Calculated properties

Calculations on CsBiF₆ (cesium hexafluorobismuthate) (#148) with LDA yield a V/N of 16.5 A^3/atom. Measurements on it find a volume of 18.78 Å³/atom (diffraction).